Compound & Space group & experiment & Method & Result \\
\hline
C10H8Br2Cl2CuN2 & P21/c & - & r2SCAN+rVV10 & a-axis hole mass m$_h$,a 27 m₀ \\
NaScS$_2$O$_8$ & C2/m & - & r2SCAN & effective hole mass parallel to b 2.0 m₀; hole eff. mass (21° from [101]) 2.9 m₀; hole eff. mass (13° from [10$\bar{1}$]) 42 m₀ \\
NpLi$_2$NaI$_6$ & R3 & - & r2SCAN+rVV10 & m$_h$ (∥ ab) 18 m₀; m$_h$* along c 3.7 m₀ \\
cobalt fluoride (CoF$_2$) & Pbcn & - & r2SCAN+U & effective hole mass parallel to b 4.1 m₀; a-axis hole mass m$_h$,a 8.6 m₀; m$_h$* along c 14 m₀ \\
TiSe$_2$O$_6$ & P2$_1$/c & - & r2SCAN & valence-band hole effective mass at an angle of 13° to a 2.7 m₀; effective hole mass parallel to b 4.5 m₀; hole effective mass at 13° from the normal to the ab plane 6.1 m₀ \\
Zn4AsNBr2 & I-4 & - & r2SCAN & m$_h$ (∥ ab) 0.76 m₀; m$_h$* along c 1.4 m₀ \\
TaZr$_2$TlO$_8$ & Cmmm & - & r2SCAN & effective hole mass parallel to b 1.9 m₀; a-axis hole mass m$_h$,a 2.2 m₀; m$_h$* along c 2.8 m₀ \\
rhombohedral sodium niobium oxide & R3c & - & r2SCAN & m$_h$ (∥ ab) 3.6 m₀; m$_h$* along c 3.6 m₀ \\
C$_{21}$H$_{14}$F$_2$OS & P2$_1$ & - & r2SCAN+rVV10 & hole mass 2° off the c-axis 2.8 m₀; effective hole mass parallel to b 4.6 m₀; m* of holes at 2° from the normal to (100) 38 m₀ \\
BaSO4 & Pnma & - & r2SCAN & effective hole mass parallel to b 6.4 m₀; m$_h$* along c 8.4 m₀; a-axis hole mass m$_h$,a 21 m₀ \\
C$_6$H$_5$N$_2$NaO$_6$ & C2 & - & r2SCAN+rVV10 & m$_h$* along c 1.2 m₀ \\
Ba$_2$GeO$_2$Te$_2$ & P2$_1$/m & - & r2SCAN+rVV10 & effective hole mass parallel to b 0.49 m₀; hole mass 2° off the c-axis 3.2 m₀ \\
BiCaNa$_2$H & P4/mmm & - & r2SCAN & m$_h$ (∥ ab) 0.56 m₀; m$_h$* along c 0.26 m₀ \\
ZnCdSeS & P3m1 & - & r2SCAN & m$_h$ (∥ ab) 0.88 m₀; m$_h$* along c 1.6 m₀ \\
VCr$_2$AlO$_6$ & R3 & - & r2SCAN+U & m$_h$ (∥ ab) 8.1 m₀; m$_h$* along c 5.7 m₀ \\
TaTiRa$_2$O$_6$ & I4/mmm & - & r2SCAN+U & m$_h$ (∥ ab) 3.2 m₀ \\
CuBr$_2$·4H$_2$O & P2$_1$/c & - & r2SCAN+rVV10 & effective hole mass parallel to b 1.6 m₀; a-axis hole mass m$_h$,a 3.4 m₀; m$_h$* (⊥ ab plane) 36 m₀ \\
TiSnP$_2$O$_8$ & P2$_1$/m & - & r2SCAN & effective hole mass parallel to b 2.3 m₀; valence-band hole effective mass at an angle of 3° to a 4.7 m₀; hole effective mass at 3° from the normal to the ab plane 16 m₀ \\
SnKFrO$_3$ & C2/c & - & r2SCAN & hole mass 2° off the c-axis 0.74 m₀; m* of holes at 2° from the normal to (100) 26 m₀; effective hole mass parallel to b 29 m₀ \\
SnGa$_2$F$_8$ & P$\bar{3}$m1 & - & r2SCAN & m$_h$ (∥ ab) 7.7 m₀; m$_h$* along c 1.2 m₀ \\
ULa$_3$K$_4$S$_8$ & R$\bar{3}$m & - & r2SCAN+rVV10 & m$_h$ (∥ ab) 2.2 m₀ \\
C15H17AgN2O2S & P-1 & - & r2SCAN+rVV10 & valence-band hole effective mass at an angle of 4° to a 2.2 m₀; hole mass 9° off the c-axis 13 m₀; hole effective mass at 2° from the normal to the ac plane 31 m₀ \\
Tl4Nb2O7 & P-3m1 & - & r2SCAN+rVV10 & m$_h$ (∥ ab) 0.65 m₀; m$_h$* along c 0.90 m₀ \\
Rb2BaFeO4 & I-4 & - & r2SCAN+U & m$_h$ (∥ ab) 13 m₀; m$_h$* along c 13 m₀ \\
C$_{26}$H$_{19}$N$_3$O$_6$ & C2 & - & r2SCAN+rVV10 & m$_h$* along c 0.99 m₀; effective hole mass parallel to b 19 m₀ \\
BiFeAs$_2$O$_8$ & I$\bar{4}$m2 & - & r2SCAN+U & m$_h$ (∥ ab) 0.47 m₀; m$_h$* along c 7.8 m₀ \\
silver pyrosulfate (Ag$_2$S$_2$O$_7$) & P$\bar{1}$ & - & r2SCAN & hole mass 4° off the c-axis 2.5 m₀; effective mass of holes at 36° to the b-axis 21 m₀; m* of holes at 36° from the normal to (100) 32 m₀ \\
Ti$_2$TlBr$_6$ & C2/m & - & r2SCAN+U+rVV10 & effective hole mass parallel to b 2.0 m₀; valence-band hole effective mass at an angle of 19° to a 4.5 m₀; hole effective mass at 19° from the normal to the ab plane 23 m₀ \\
Cd$_2$KCl$_5$ & Cmcm & - & r2SCAN+rVV10 & m$_h$* along c 0.47 m₀; effective hole mass parallel to b 8.2 m₀; a-axis hole mass m$_h$,a 36 m₀ \\
Mn$_2$Ba$_2$S$_5$ & C2/m & - & r2SCAN & hole eff. mass (19° from [101]) 0.27 m₀; effective hole mass parallel to b 1.2 m₀; hole eff. mass (8° from [10$\bar{1}$]) 4.5 m₀ \\
Bi2Se3 & R-3c & Bi2Se3 (R-3m): hole mass 0.24 m_e (in the basal plane, magneto-transport), hole mass 0.12 m_e & r2SCAN+rVV10 & m$_h$ (∥ ab) 0.25 m₀; m$_h$* along c 0.36 m₀ \\
MnHgTeO$_6$ & P312 & - & r2SCAN+U & m$_h$ (∥ ab) 3.0 m₀; m$_h$* along c 0.80 m₀ \\